First-principles data

## beta-brass (CuZn) (Pm-3m)
revTPSS results
near-Fermi-level density of states (DOS, window half-width ≈ 0.2 eV): 0.245 states/eV per atom
mean carrier speed at the Fermi energy: 12.91 10⁵ m/s

## Cu2NiAg (R3m)
PBE results
near-Fermi-level density of states (DOS, window half-width ≈ 0.2 eV): 0.537 states/eV per atom
mean carrier speed at the Fermi energy: 5.380 10⁵ m/s

## MnO2 (P42/mnm), at the lattice parameters of TcO2
PBEsol results
near-Fermi-level density of states (DOS, window half-width ≈ 0.2 eV): 0.397 states/eV per atom
degree of spin polarisation around E_F: 77.91 %
maximum site-projected spin moment: 2.675 Bohr magnetons
experimental value: unstrained MnO2 (rutile, P42/mnm): ordered moment = 2.34 μB (for Mn, neutron scattering)

## CoCuGeSi (Pm), -0.8% axial strain in the [010] direction
PBEsol results
near-Fermi-level density of states (DOS, window half-width ≈ 0.2 eV): 0.352 states/eV per atom
E_strain: 0.264 meV per atom
applied uniaxial stress (σ > 0 for tension): -0.855 GPa

## TaSSe (P63mc), on the lattice of ReSSe
PBE+D3(BJ) results
near-Fermi-level density of states (DOS, window half-width ≈ 0.2 eV): 1.065 states/eV per atom

## SnHgSeTe (P4/mmm)
LAK results
near-Fermi-level density of states (DOS, window half-width ≈ 0.2 eV): 0.224 states/eV per atom
mean carrier speed at the Fermi energy: 8.788 10⁵ m/s

## Sr2Ga3Al5 (P2), at 3 GPa
PBE+D3(BJ) results
near-Fermi-level density of states (DOS, window half-width ≈ 0.2 eV): 0.223 states/eV per atom

## SnGeSi (C2/m), +0.5% biaxial strain parallel to (001)
LDA results
near-Fermi-level density of states (DOS, window half-width ≈ 0.2 eV): 0.051 states/eV per atom
E_strain: 0.510 meV per atom
average of the two in-plane principal stresses (tension taken as positive): 0.673 GPa

## NbW (Cmme)
WC results
near-Fermi-level density of states (DOS, window half-width ≈ 0.2 eV): 0.617 states/eV per atom

## ordered Ta0.5Nb0.5N (Imm2)
PBE results
remark: doubtful
near-Fermi-level density of states (DOS, window half-width ≈ 0.2 eV): 0.062 states/eV per atom

## AgCuAl2 (P-6m2)
r2SCAN+rVV10 results
near-Fermi-level density of states (DOS, window half-width ≈ 0.2 eV): 0.218 states/eV per atom

## TiRu2Al (P4/mmm)
PBE results
near-Fermi-level density of states (DOS, window half-width ≈ 0.2 eV): 0.639 states/eV per atom
mean carrier speed at the Fermi energy: 3.787 10⁵ m/s

## ordered Zr0.5Hf0.5Si0.5Ge0.5 (Pmm2), at the lattice parameters of ZrTiSiGe
r2SCAN+rVV10 results
near-Fermi-level density of states (DOS, window half-width ≈ 0.2 eV): 0.349 states/eV per atom

## MoFe (Cmme), +2% uniaxial strain along [100]
r2SCAN results
near-Fermi-level density of states (DOS, window half-width ≈ 0.2 eV): 0.647 states/eV per atom
degree of spin polarisation around E_F: -2.72 %
maximum site-projected spin moment: 2.843 Bohr magnetons

## MnRhLi2 (Fm-3m), P = 3 GPa
PBE results
near-Fermi-level density of states (DOS, window half-width ≈ 0.2 eV): 0.316 states/eV per atom
mean carrier speed at the Fermi energy: 5.407 10⁵ m/s
degree of spin polarisation around E_F: -13.40 %
maximum site-projected spin moment: 3.916 Bohr magnetons

## Fe3Ge2 (P-6m2)
r2SCAN results
near-Fermi-level density of states (DOS, window half-width ≈ 0.2 eV): 0.494 states/eV per atom
degree of spin polarisation around E_F: -36.44 %
maximum site-projected spin moment: 2.733 Bohr magnetons

## HgSnSTe (P4/mmm)
PBE results
near-Fermi-level density of states (DOS, window half-width ≈ 0.2 eV): 0.267 states/eV per atom
mean carrier speed at the Fermi energy: 7.315 10⁵ m/s

## D019 V3Sn (P63/mmc), at 8 GPa
PBEsol results
near-Fermi-level density of states (DOS, window half-width ≈ 0.2 eV): 1.319 states/eV per atom

## Sn4P3 (R-3m)
optB88-vdW results
remark: doubtful
near-Fermi-level density of states (DOS, window half-width ≈ 0.2 eV): 0.316 states/eV per atom

## HfZr3C4 (Pm-3m), +2.4% biaxial strain in the (110) plane
PBEsol results
near-Fermi-level density of states (DOS, window half-width ≈ 0.2 eV): 0.146 states/eV per atom
E_strain: 22.58 meV per atom
average of the two in-plane principal stresses (tension taken as positive): 11.57 GPa

## AlB2-type ZrB2
PBE results
near-Fermi-level density of states (DOS, window half-width ≈ 0.2 eV): 0.103 states/eV per atom

## VWN2 (Pmm2)
r2SCAN results
near-Fermi-level density of states (DOS, window half-width ≈ 0.2 eV): 0.477 states/eV per atom

## RuPtNi2Ge4 (Pm), +0.75% biaxial strain parallel to (010)
PBEsol results
near-Fermi-level density of states (DOS, window half-width ≈ 0.2 eV): 0.319 states/eV per atom

## Li2AgSn2 (I41/amd)
PBE results
near-Fermi-level density of states (DOS, window half-width ≈ 0.2 eV): 0.249 states/eV per atom

## MnFe6Co (P4/mmm), -1.5% biaxial strain parallel to (001)
PBEsol results
near-Fermi-level density of states (DOS, window half-width ≈ 0.2 eV): 0.933 states/eV per atom
degree of spin polarisation around E_F: 28.01 %
maximum site-projected spin moment: 2.261 Bohr magnetons

## SnMoSSe3 (P3m1)
LDA results
near-Fermi-level density of states (DOS, window half-width ≈ 0.2 eV): 0.364 states/eV per atom

## Au3Ag2Cu2Al2 (P3m1)
LDA results
near-Fermi-level density of states (DOS, window half-width ≈ 0.2 eV): 0.276 states/eV per atom

## FeMn3Zn4 (P4/mmm), +1% biaxial strain in the (001) plane
PBE results
near-Fermi-level density of states (DOS, window half-width ≈ 0.2 eV): 0.618 states/eV per atom
degree of spin polarisation around E_F: -38.32 %
maximum site-projected spin moment: 2.856 Bohr magnetons

## HfN (P63/mmc)
PBE results
near-Fermi-level density of states (DOS, window half-width ≈ 0.2 eV): 0.255 states/eV per atom

## ordered W0.6Mo0.4 (C2/m), +2% (010) biaxial strain, out-of-plane dimension fixed
PBE results
near-Fermi-level density of states (DOS, window half-width ≈ 0.2 eV): 0.538 states/eV per atom
average of the two in-plane principal stresses (tension taken as positive): 11.87 GPa

## NiAs-type AlP (P63/mmc), -0.5% biaxial strain parallel to (0001)
PBE results
near-Fermi-level density of states (DOS, window half-width ≈ 0.2 eV): 0.174 states/eV per atom
mean carrier speed at the Fermi energy: 5.617 10⁵ m/s
E_strain: 0.450 meV per atom
average of the two in-plane principal stresses (tension taken as positive): -1.125 GPa

## WAsBi (Pmn21)
PW91 results
near-Fermi-level density of states (DOS, window half-width ≈ 0.2 eV): 0.547 states/eV per atom